Calculated properties

Formula, Symmetry, System, Functional, Remark, Result, observed
Ge13C, "I-4m2, tetragonal", (001)-plane biaxial strain: +2%, HISS, -, E(ε) − E(0) 8.608 meV per atom; mean in-plane stress σ_∥ (positive = tensile) 3.230 GPa, -
AgCuCdSnSeS3, "P1, triclinic", -, GGA-PBEsol, -, mean atomic volume 23 Å^3/atom, -
ScCu2InO4, P-3m1, -, r²SCAN, without LO-TO splitting, highest optical phonon frequency at Γ 737 cm⁻¹, -
Ca3WO6, P21/c, +2.4% biaxial strain in the (100) plane, PET-OMat-S (machine-learned potential), -, mean atomic volume 14 Å^3/atom, unstrained Ca3WO6 (P21/c): volume 12.91 Å³/atom (diffraction)
CuAgCoBr4, "I-4, tetragonal", +3% strain applied along the [110] axis, CHGNet 0.3.0 (machine-learned potential), without LO-TO splitting, highest optical phonon frequency at Γ 175 cm⁻¹, -
Y3LiCu2, "P4/mmm, tetragonal", -, r2SCAN+D3(BJ)+SOC, -, mean atomic volume 22 Å^3/atom, -
InAl2NSb2, Cm, -, r²SCAN, -, mean atomic volume 23 Å^3/atom, -
Mn3CoSn8, P422, -, MACE-MPA-0 (machine-learned potential), -, bulk modulus B 61 GPa, -